Gd3GaO6 (Cmc21) was studied in r²SCAN (remark: without LO-TO splitting), where its top zone-centre optical mode equals 659 cm⁻¹.

Within r2SCANh, monoclinic HfO2 (P21/c, monoclinic) (remark: without LO-TO splitting) is found to have a top zone-centre optical mode of 780 cm⁻¹. Experiment gives it a highest zone-centre phonon of 773 cm⁻¹ (Raman scattering).

Within HSEsol, Ag3Se4Cl (R3m, rhombohedral) (remark: without LO-TO splitting) is found to have a top zone-centre optical mode of 271 cm⁻¹.

SrSc2(SeO3)4 (P-1, triclinic) was studied in r2SCANh (remark: without LO-TO splitting), where its top zone-centre optical mode equals 901 cm⁻¹.